Calculated properties

Within r²SCAN+rVV10, ordered PdBr0.5Cl1.5 [P-1, #2] is found to have a volume of 23.9 Å³ per atom.
Within DFT-r2SCAN, Pt6NiSc [Fm-3m, #225] is found to have a bulk modulus of 230 GPa.
Within DFT-PBE, Ir2UThGe4 [Immm, #71] is found to have an energy of formation of -0.61 eV per atom.
Within DFT-r2SCAN, eta-MoC [P63/mmc] is found to have a shear modulus of 153 GPa and a Young's modulus of 400 GPa.
Within DFT-HSE06, BiPbO2F [P-1, #2] is found to have a computed band gap of 3.20 eV.
Cr2Se2BrCl [P3m1, #156] (transition: Curie) was studied in r²SCAN+rVV10 fit to orders, where its Curie-Weiss temperature by the fit to orders equals 546 K and its magnon bandwidth by the fit to orders equals 145 meV.
Within r²SCAN+U, UYO4 [I4_1/amd, #141] is found to have an energy of formation of -3.76 eV per atom.
WLu6O12 [R-3, #148] was studied in DFT-r2SCAN, where its net moment equals 0.00 μB per atom.
Within DFT-PBE, V7S8 [P-3m1, #164] is found to have a largest atomic moment of 1.39 μB, a magnetisation of 0.06 T and a size of the spin polarisation at Fermi level of 4 %.
Within DFT-r2SCAN, monosilane [P2_1/c, #14] is found to have a density of 0.77 g/cm³, an energy above competing phases of -4 meV/atom and a cohesive energy of 2.81 eV/atom.
In the lab, FeUSi (Pnma) shows a volume of 16.23 Å³/atom (diffraction). Within DFT-r2SCAN, FeUSi [Pnma, #62] is found to have a volume of 15.6 Å³ per atom.
CrMnTl2Cl6 [I4/mmm, #139] was studied in r²SCAN+rVV10, where its largest atomic moment equals 4.30 μB, its magnetisation equals 0.00 T and its lead of parallel spins over the best other order equals -12.2 meV per magnetic atom.
Within DFT-r2SCAN, Al5RhY3 [R-3m, #166] is found to have a net moment of 0.00 μB per atom.
SnHfMn2 [Fm-3m, #225] was studied in DFT-r2SCAN, where its energy of formation equals -0.14 eV per atom.
CoTlLiS2 [Cccm, #66] was studied in DFT-r2SCAN, where its volume equals 20.6 Å³ per atom.
Within DFT-r2SCAN, Be2UZrN4 [I-4] is found to have a density of 7.89 g/cm³ and a cohesive energy of 5.83 eV/atom.